First-principles data

formula & space group & case & theory & remark & result & measured \\
\hline
Au$_2$CSc$_2$ & R$\bar{3}$m, rhombohedral & - & PET-OMat-S (machine-learned potential) & - & lowest optical phonon frequency at Γ (imaginary shown as negative) 51.04 1/cm & - \\
Al$_2$RhSrZn & I4mm, tetragonal & - & r²SCAN-L & - & density of states N(E) averaged over approximately E$_F$ ± 0.2 eV 0.539 states/eV per atom & - \\
Co$_2$NiPt$_3$Sc$_6$ & I4mm, tetragonal & - & DFT (r2SCAN) & doubtful & bulk modulus K 127 GPa & - \\
TlSbF6 & C2/m & +1% biaxial strain in the (001) plane, other dimensions held & DFT (PBEsol) & - & ⟨d$_{NN}$⟩ 2.023 angstrom; shortest Sb–neighbor distance in the first coordination shell 1.906 angstrom; maximum distance from Sb to its first-shell neighbors 1.911 angstrom & - \\
Co$_4$La$_3$Y & Imm2, orthorhombic & - & MACE-MPA-0 (machine-learned potential) & - & modulus of rigidity (Hill average) 19.62 GPa; Hill-averaged Young's modulus 53.81 GPa; frequency of the highest optical mode at Γ in the computed cell 281.3 1/cm; energy of mixing ΔE$_{mix}$ (reference states: LaCo and YCo, both in space group P63/mmc) 3.201 meV/atom; ν$_H$ 0.372; speed of sound (longitudinal, polycrystalline) 3.696 km s⁻¹ & - \\
anatase (O$_2$Ti) & - & - & DFT (r2SCAN) & - & lattice parameter along the a axis 3.787 angstrom; cell length c 9.589 angstrom; theoretical density 3.858 g/cm^3; ⟨d$_{NN}$⟩ 1.937 angstrom; average distance between Ti and its 6 nearest neighbours 1.954 angstrom & a = 3.784, c = 9.515 Å (anatase), density 3.79 g/cm³ (anatase, single crystal) \\
AuTiZn & P6$_3$/mmc, hexagonal & - & MACE-MPA-0 (machine-learned potential) & - & cell volume per atom 16 Å³ per atom & - \\
CdZn2Se3 & Imm2 & - & DFT (r2SCAN) & - & ε$_s$ 10 & - \\
Sr2RuInO6 & Fm-3m & on the lattice of Sr2RuAlO6 & HSE12s & - & maximum spin magnetic moment on a single atom 1.808 Bohr magnetons & - \\
Cs$_2$SSe$_3$SrZn$_2$ & Cm, monoclinic & - & DFT (r2SCAN) & doubtful & direction-averaged hole mass m$_h$ (harmonic mean) 0.803 mₑ & - \\
Ba$_3$O$_9$Sn$_2$Ti & P$\bar{3}$m1, trigonal & - & r²SCAN+D3(BJ)-ATM & - & ε$_s$ 28 & - \\
CdF$_4$In$_2$ & I4/mmm, tetragonal & +3.6% isotropic strain within the (001) plane & r²SCAN+rVV10 & - & lattice parameter along the a axis 3.977 angstrom; cell length c 14.92 angstrom; theoretical density 5.883 g/cm^3; ⟨d$_{NN}$⟩ 2.390 angstrom; shortest In–neighbor distance in the first coordination shell 2.412 angstrom; maximum distance from In to its first-shell neighbors 2.412 angstrom & - \\
CdP$_2$ & Pna2$_1$, orthorhombic & +2.4% (001) biaxial strain, out-of-plane dimension fixed & PET-OMat-S (machine-learned potential) & without LO-TO splitting & highest-frequency Γ mode without LO–TO splitting 430 1/cm & unstrained CdP2 (P43212): highest zone-centre phonon 465.7 cm⁻¹ (single crystal, infrared reflectance) \\
ordered InSb$_{0.25}$P$_{0.75}$ & Cm, monoclinic & - & DFT-LDA & - & theoretical band gap 0.0 eV & - \\
Na2Ta2SeS3 & P3m1 & - & SCAN+rVV10 & - & formation enthalpy -1.3 eV atom⁻¹ & - \\
CuMgSc$_2$ & P4/mmm, tetragonal & - & hybrid DFT (HSE06) & - & density of states N(E) averaged over approximately E$_F$ ± 0.2 eV 0.452 states/eV per atom; mean Fermi velocity ⟨v$_F$⟩ 5.130 10⁵ m/s; modulus of rigidity (Hill average) 40.94 GPa; Hill-averaged Young's modulus 101.1 GPa; elastic stiffness c11 116.7 GPa; elastic stiffness c12 39.34 GPa & - \\
CrK$_3$Mo$_2$O$_6$ & C2/m, monoclinic & - & OFR2 & not the ground state & total magnetic moment per atom 0.3 Bohr magnetons per atom & - \\
F$_6$IRb & R$\bar{3}$m, rhombohedral & - & DFT (PBEsol) & - & bulk modulus K 13 GPa & - \\
Cd$_5$OSe$_4$ & I$\bar{4}$m2, tetragonal & - & hybrid DFT (HSE06) & without LO-TO splitting & highest-frequency Γ mode without LO–TO splitting 323 1/cm & - \\
omega-Nb & P6/mmm, hexagonal & ε_[1$\bar{1}$00] = +1.5%, uniaxial & GFN1-xTB (tight binding) & - & lowest optical phonon frequency at Γ (imaginary shown as negative) -118.9 1/cm & - \\
MoV$_2$ & P$\bar{3}$m1, trigonal & - & SCAN & - & density of states N(E) averaged over approximately E$_F$ ± 0.2 eV 1.089 states/eV per atom; mean Fermi velocity ⟨v$_F$⟩ 3.502 10⁵ m/s & - \\
Nb4B2SnS & P-6m2 & - & DFT (r2SCAN) & - & ρ$_{ab}$ (phonon-limited, 300 K) 19.12 μΩ·cm; ρ$_c$ (phonon-limited, 300 K) 42.83 μΩ·cm; dimensionless electron–phonon coupling λ$_{el}$-ph 0.409; electron mean free path at 300 K 6.757 nm & - \\
ordered InAs$_{0.25}$P$_{0.75}$ & Cm, monoclinic & lattice fixed to that of In$_4$SbP$_3$ & DFT (r2SCAN) & - & lowest optical phonon frequency at Γ (imaginary shown as negative) 52.92 1/cm & - \\
GeRh$_2$ & P$\bar{6}$2m, hexagonal & - & rSCAN & - & cell volume per atom 14 Å³ per atom & GeRh2 (Pnma): volume 13.73 Å³/atom (diffraction) \\
AlAs$_2$In$_3$P$_2$ & Cmm2, orthorhombic & - & hybrid DFT (HSE06) & - & frequency of the highest optical mode at Γ in the computed cell 388.3 1/cm & - \\
TiNiIn5 & P4/mmm & - & PET-OMat-S (machine-learned potential) & - & modulus of rigidity (Hill average) 21.72 GPa; Hill-averaged Young's modulus 59.01 GPa; elastic stiffness c11 99.01 GPa; elastic stiffness c12 47.40 GPa; elastic stiffness c13 56.03 GPa; elastic stiffness c33 112.3 GPa & - \\
NaBaLaI6 & P3 & - & mTASK & - & theoretical minimum direct band gap 3.458 eV & - \\
Br$_2$FrK & R$\bar{3}$m, rhombohedral & lattice fixed to that of FrKCl$_2$ & DFT (r2SCAN) & - & ε$_s$ 5 & - \\
Be$_2$C$_3$ & Pnnm, orthorhombic & ε_[010] = +1.2%, uniaxial & DFT (r2SCAN) & - & lattice parameter along the a axis 4.740 angstrom; unit cell dimension b 5.543 angstrom; cell length c 3.139 angstrom; theoretical density 2.177 g/cm^3; ⟨d$_{NN}$⟩ 1.510 angstrom; shortest Be–neighbor distance in the first coordination shell 1.815 angstrom & - \\
CuZnZr & P$\bar{6}$m2, hexagonal & - & DFT (PBEsol) & doubtful & ρ$_c$ (phonon-limited, 300 K) 20.42 μΩ·cm & - \\
2H-AlCuO$_2$ & - & +2% isotropic strain within the (11$\bar{2}$0) plane & rigid-ion Morse (force field) & - & cell volume per atom 10 Å³ per atom & unstrained AlCuO2 (P63/mmc): volume 9.99 Å³/atom (diffraction) \\
MgCdHg2Se4 & I-42m & -1.6% uniaxial strain along [100] & PBE0 & - & cell volume per atom 28 Å³ per atom & - \\